Calculated properties

Calculations on the (010) face of BeZnTe2 (space group Pna21, no. 33) (8.2 Å thick film) with HSE06 yield a mean NN distance of 2.443 Å, a z_max − z_min of the slab's atomic positions of 6.770 Å and a closest atom–atom distance of 2.350 Å.
With r2SCAN, we obtain for the (110) face of Cr5Al (space group P4/mmm, no. 123) (6.1 Å thick film) (remark: doubtful) a γ_surf of 2.35 J/m².
With HSE06, we obtain for Ge substituting for As in BaNi2As2O8 (space group R-3) (1 in 8) a cell length a of 4.939 Å, a unit cell dimension c of 24.36 Å, a doped-site bond distance d_avg, averaged over the 4 nearest neighbours of 1.758 Å and a ΔV/V (per-atom volumes) of 0.344 %.
Calculations on a neutral vacancy on the arsenic sublattice in Sn6As2Se3S (space group P-1, no. 2) (36-atom cell, chemical potentials of the pure elements) with r2SCAN yield a defect formation enthalpy ΔH_f of 0.37 eV.
Calculations on the (11-20) face of LaPdP (space group P63/mmc, no. 194) (8.5 Å thick film) with SG4 (remark: doubtful: it includes the strain energy of another functional's geometry) yield a γ_surf of 1.39 J/m².
Calculations on HfCo2Ga (space group P63/mmc, no. 194) with PBEsol yield a density of states within about 0.4 eV of the Fermi energy of 1.187 states/eV per atom.
Calculations on the (110) face of TiMo3 (space group Fm-3m, no. 225) (8.8 Å thick film) with HSE06 yield a calculated E_g of 0.00 eV.
Calculations on a neutral vacancy on the hafnium sublattice in HfFe4Al (space group F-43m, no. 216) (24-atom supercell) with PBEsol yield a mean outward relaxation of the nearest neighbours around the defect of -0.045 Å and a maximum change in position of a host atom of 0.215 Å.
With r²SCAN+D3(BJ)-ATM, we obtain for a silicon substitutional on arsenic (next to 1 Al and 3 Ga) in Ga2Al2N3As (space group P1, no. 1) (on 1 of 4 sublattice sites) a density of states within about 0.4 eV of the Fermi energy of 0.044 states/eV per atom.
Calculations on a neutral vacancy on the sodium sublattice in Na2SrO2 (space group P-3m1, no. 164) (45-atom supercell) with optPBE-vdW yield a total magnetic moment per cell of 0.998 μ_B and a maximum atom-resolved spin moment of 0.090 μ_B.
With LDA, we obtain for a neutral sulfur self-interstitial in In6Se3S2 (space group C2/m, no. 12) (33-atom cell, chemical potentials of the pure elements) (remark: doubtful: it includes the strain energy of another functional's geometry) a defect formation enthalpy ΔH_f of -0.76 eV.
With r2SCAN, we obtain for Sn5CGe4 (space group I-4) a mass density of 5.799 g/cm³, a mean NN distance of 2.433 Å, a cell length a of 9.312 Å, a unit cell dimension c of 5.918 Å and an average Sn nearest-neighbor distance of 2.316 Å.
With r2SCAN, we obtain for Hf4AlC2Te (space group P-6m2, no. 187) a cell length a of 3.389 Å, a unit cell dimension c of 13.72 Å, a mass density of 10.87 g/cm³, a mean NN distance of 2.463 Å and a closest atom–atom distance of 2.292 Å.
Calculations on the (100) face of Pd7In (space group I4/mmm, no. 139) (9.8 Å thick film) with r2SCAN yield a work function φ of 4.91 eV.
Calculations on AgSbS2 (space group Pnma) with PBEsol yield a cell volume per atom of 22.7 A^3/atom. In experiments on AgSbS2 (C2/c), the volume is 23.17 Å³/atom (diffraction).
With r2SCAN, we obtain for TiSn3O8 (space group Immm, no. 71) a calculated E_g of 2.47 eV.
Calculations on the (100) face of Mg4Bi2N (space group I4/mmm, no. 139) (4.3 Å thick film) with r2SCAN (remark: doubtful) yield a density of states within about 0.2 eV of the Fermi energy of 0.321 states/eV per atom.
Calculations on the (10-10) face of Hf2Mn3Ga (space group P63/mmc, no. 194) (12.7 Å thick film) with r2SCAN yield a γ_surf of 1.41 J/m².
With mTASK, we obtain for La2NiGa10 (space group I4/mmm, no. 139) a density of states within about 0.4 eV of the Fermi energy of 0.182 states/eV per atom.
Calculations on ZrTi5N6 (space group P4/mmm) with v2-sregTM yield a density of states within about 0.4 eV of the Fermi energy of 0.407 states/eV per atom.
With r²SCAN+rVV10, we obtain for an indium substitutional on tin in ScFe2SnO6 (space group R3, no. 146) (on 1 of 4 sublattice sites) a density of states within about 0.4 eV of the Fermi energy of 0.367 states/eV per atom, a spin polarization near the Fermi level of 0.00 %, a total magnetic moment per cell of 0.685 μ_B and a maximum atom-resolved spin moment of 3.874 μ_B.
Calculations on Pt substituting for Ge in Hf4Co7Ge6 (space group Im-3m) (1 in 12) with PET-MAD-S 1.6 (machine-learned potential) yield an energy of substitution of 0.52 eV.
Calculations on a (10-10) film of Ta2Co3Sn (about 13 Å thick, orientation given in the ordered crystal's axes, with nickel in place of the outermost cobalt) with HSE06 yield a work function φ of 4.51 eV.
With PBEsol, we obtain for the (110) surface of TiIrZn2 (space group F-43m) (12.9 Å film) (remark: doubtful: the cells may differ in a second way, such as a distortion that only some of them made, so their differences needn't come from the stated change) a γ_surf of 1.72 J/m².